DFT results

Calculations on HfTiO$_{4}$ (I$\bar{4}$m2, tetragonal) (-0.75% isotropic strain within the (001) plane) with DFT-PBE yield a calculated band gap of 2.29 eV. Measurements on HfTiO4 (orthorhombic, Pbcn) find an optical gap of 3.42 eV (film, annealed, indirect allowed transition, XPS Hf:Ti 0.38:0.62, optical absorption).
With DFT-PBEsol, we obtain for SnGe$_{2}$Si$_{3}$N$_{8}$ (C2, monoclinic) (+2% (001) biaxial strain, out-of-plane dimension fixed) a mean distance to the nearest neighbour of 1.792 Å, a shortest distance from Sn to its first shell of neighbours of 2.007 Å and a longest distance from Sn to its first shell of neighbours of 2.008 Å.
With MACE-MPA-0 (machine-learned potential), we obtain for Au$_{4}$In$_{7}$Sn (P$\bar{4}$3m, cubic) a volume of 25.1 Å³/atom.
Calculations on ScYO$_{3}$ (R3c, rhombohedral) (-0.75% axial strain in the [0001] direction) with DFT-r2SCAN yield a mean electron effective mass of 1.18 m_e.
With DFT-PBEsol, we obtain for LuAgZnP$_{2}$ (P3m1, trigonal) (+2% strain along the [0001] axis, no transverse cell relaxation) an energy relative to the unstrained cell of 3.201 meV/atom and a uniaxial stress, positive in tension of 2.893 GPa.
Calculations on B20 CoGe (P2$_{1}$3, cubic) with DFT-PBEsol yield a lowest optical phonon at the zone centre (negative if imaginary) of 144.5 cm⁻¹.
With DFT-PBE, we obtain for a free-standing 2D crystal of SbInSeTe$_{2}$ a formation energy of -0.24 eV/atom.
Calculations on rock salt CsCl (Fm$\bar{3}$m, cubic) (-1% isotropic strain within the (001) plane) with PET-OMAD-S (machine-learned potential) yield an energy relative to the unstrained cell of 0.999 meV/atom and a mean in-plane stress, positive in tension of -0.407 GPa.
With DFT-r2SCAN, we obtain for SrPbTi2O6 (Pmm2) (remark: doubtful) a mean electron effective mass of 0.72 m_e.
Calculations on GaAlAsSb (R3m) (+2% biaxial strain in the (0001) plane, other dimensions held) with PBE+D3(BJ) yield an energy relative to the unstrained cell of 8.693 meV/atom and a mean in-plane stress, positive in tension of 2.534 GPa.
With PET-OMat-S (machine-learned potential), we obtain for Fe$_{6}$Ga$_{2}$C (P4/mmm, tetragonal) (-3.6% isotropic strain within the (100) plane) an energy relative to the unstrained cell of 30.60 meV/atom and a mean in-plane stress, positive in tension of -12.79 GPa.
Calculations on Rh2O3(II)-type Ga$_{2}$O$_{3}$ (+2.4% (001) biaxial strain, out-of-plane dimension fixed) with DFT-PBEsol yield a mean electron effective mass of 0.18 m_e. In the lab, unstrained Ga2O3 (beta, monoclinic, C2/m) shows an electron mass of 0.28 m_e.
Calculations on BaSnTi2O6 (Pmm2) with MACE-MPA-0 (machine-learned potential) (remark: doubtful: it relaxed to a cell whose proportions differ from the given one's by over 8%) yield a shear modulus (Hill average) of 38.84 GPa, a Young's modulus (Hill average) of 94.36 GPa, a Poisson's ratio (Hill average) of 0.215, a longitudinal speed of sound in a polycrystal of 4.683 km/s, a transverse speed of sound in a polycrystal of 2.822 km/s and an elastic Debye temperature of 374.7 K.
With DFT-PBEsol, we obtain for NbZr$_{2}$O$_{6}$ (P$\bar{3}$m1, trigonal) (+3.6% isotropic strain within the (0001) plane) an energy relative to the unstrained cell of 21.83 meV/atom and a mean in-plane stress, positive in tension of 9.043 GPa.
With PBE+D3(BJ), we obtain for 1T-PtSe$_{2}$ a volume of 19.8 Å³/atom. In experiments on PtSe2 (P-3m1), the volume is 20.18 Å³/atom (diffraction).
With DFT-PBE, we obtain for Ba$_{2}$ZnO$_{3}$ (C2/c, monoclinic) a volume of 18.0 Å³/atom. When it is measured, the volume is 17.36 Å³/atom (diffraction).
Calculations on SnGeTe$_{4}$ (P$\bar{3}$m1, trigonal) with rev-vdW-DF2 (remark: doubtful) yield a density of states within about 0.2 eV of the Fermi level of 0.726 states/eV per atom.
Calculations on ScNbSe4 (P-6m2) with optB88-vdW yield a formation energy of -0.99 eV/atom.
With DFT-PBE, we obtain for TaMnP (P4/nmm, tetragonal) a density of 11.03 g/cm³, a mean distance to the nearest neighbour of 2.428 Å, a lattice constant a of 3.551 Å, a lattice constant c of 6.368 Å and a mean distance from the Ta site to its 9 nearest neighbours of 2.718 Å.
With PET-OMat-S (machine-learned potential), we obtain for HfMoCN (Pm, monoclinic) a bulk modulus of 255 GPa.
Calculations on CaHgOS (P6$_{3}$mc, hexagonal) with GW (G0W0 from PBE) yield a calculated band gap of 1.55 eV.
Calculations on HfWCSi (R3m) (-1% biaxial strain in the (0001) plane) with PET-OMAD-S (machine-learned potential) yield a volume of 13.8 Å³/atom.
Calculations on Na2O (Pn-3m) with WC yield a lowest optical phonon at the zone centre (negative if imaginary) of -28.49 cm⁻¹.
Calculations on GeScBiTe$_{4}$ (I$\bar{4}$m2, tetragonal) (+2% axial strain in the [001] direction) with DFT-PBEsol yield an energy relative to the unstrained cell of 3.923 meV/atom and a uniaxial stress, positive in tension of 1.946 GPa.
Calculations on NbMo (Cmmm, orthorhombic) with DFT-PBEsol yield a volume of 16.4 Å³/atom.
With DFT (LDA), we obtain for trigonal Al4TeSeS2 (P3m1) (uniaxially strained by +1% along [11-20]) a calculated band gap of 0.27 eV.
Calculations on SnGeSiO$_{6}$ (P2, monoclinic) with SevenNet-l3i5 (machine-learned potential) (remark: without LO-TO splitting) yield a highest zone-center phonon frequency of 1060 cm-1.
Calculations on Cd$_{3}$Se$_{2}$Te (Cmc2$_{1}$, orthorhombic) (+2% isotropic strain within the (010) plane) with SevenNet-l3i5+D3(BJ) (machine-learned potential) yield a volume of 31.3 Å³/atom.
Calculations on cotunnite (PbCl$_{2}$) (Pnma, orthorhombic) (+1.5% isotropic strain within the (001) plane) with DFT-r2SCAN yield a lattice constant a of 7.774 Å, a lattice constant b of 4.618 Å, a lattice constant c of 9.044 Å, a density of 5.689 g/cm³, a mean distance to the nearest neighbour of 2.843 Å and a shortest distance from Pb to its first shell of neighbours of 2.811 Å. In experiments on PbCl2 (Pnma), a = 7.605 Å (compiled crystal data, on the paper's own axes). In experiments on unstrained PbCl2 (cotunnite, Pnma), the density is 5.85 g/cm³.
With DFT-PBEsol, we obtain for ScAlN$_{2}$ (P3m1, trigonal) (under an applied pressure of 5 GPa) (remark: doubtful) a hole mass (harmonic mean over directions) of 2.176 m_e.
With DFT-r2SCAN, we obtain for SiGe$_{5}$N$_{8}$ (Cc, monoclinic) (-2.4% (001) biaxial strain, out-of-plane dimension fixed) a mean electron effective mass of 0.32 m_e.
Calculations on ScZn2Se3F (P-6m2) with PET-MAD-S 1.6 (machine-learned potential) yield a lowest optical phonon at the zone centre (negative if imaginary) of 54.29 cm⁻¹.